MnPt3O8 (space group Pmc21) by HSE06 => atomic volume 11.0 Å^3/atom
Mg6GaO8 (space group Fm-3m) by r2SCAN => atomic volume 9.8 Å^3/atom
Bi1 O4 Sr2 (space group #55) by r2SCAN => atomic volume 16.2 Å^3/atom
MgZr4N6 (space group P-1) by r2SCAN => atomic volume 12.9 Å^3/atom
F1 K5 O27 V10 (space group #6) by r2SCAN => atomic volume 15.4 Å^3/atom
tin(IV) oxide (SnO2) (space group #62), spin polarization neglected by PBE0 => atomic volume 13.2 Å^3/atom; vs measured: SnO2 (P42/mnm): volume 11.91 Å³/atom (diffraction)
TlPbF3 (space group Pm-3m) by r2SCAN+rVV10 => atomic volume 21.4 Å^3/atom
Mn4Fe (space group P213) by r2SCAN => atomic volume 13.5 Å^3/atom
Hg2WO4 (space group C2/c) by HSEsol => atomic volume 16.2 Å^3/atom
Co2 Fe1 Si6 (space group #63) by r2SCAN => atomic volume 12.6 Å^3/atom
C1 Os3 Sc1 (space group #221) by r2SCAN => atomic volume 13.6 Å^3/atom
Be1 P1 Rb1 (space group #62) by r2SCAN+rVV10 => atomic volume 24.2 Å^3/atom
Ba2 Fe2 O7 Si1 (space group #35) by r2SCAN+U => atomic volume 15.8 Å^3/atom
Fe5 O8 (space group #216) by r2SCAN => atomic volume 11.1 Å^3/atom
Cl6 K1 V1 (space group #148) by r2SCAN+rVV10 => atomic volume 24.1 Å^3/atom
B5 Be1 Nb1 Zr2 (space group #156) by r2SCAN => atomic volume 10.2 Å^3/atom
Bi3 O7 Sc1 (space group #20) by r2SCAN => atomic volume 14.2 Å^3/atom
Cs1 Ga1 P1 (space group #71) by r2SCAN => atomic volume 33.1 Å^3/atom
As1 Co1 Te1 (space group #61) by r2SCAN+rVV10 => atomic volume 18.0 Å^3/atom
Ga2AlP3 (space group I-4m2) by r2SCAN => atomic volume 20.4 Å^3/atom
Mg1 O4 Te1 (space group #65) by r2SCAN => atomic volume 11.1 Å^3/atom
zb-boron bismuthide by r2SCAN+rVV10 => atomic volume 20.5 Å^3/atom
In1 Tl2 (space group #11) by optB86b-vdW => atomic volume 28.8 Å^3/atom
CdMnO2 (space group I-42d) by r2SCAN+U => atomic volume 14.7 Å^3/atom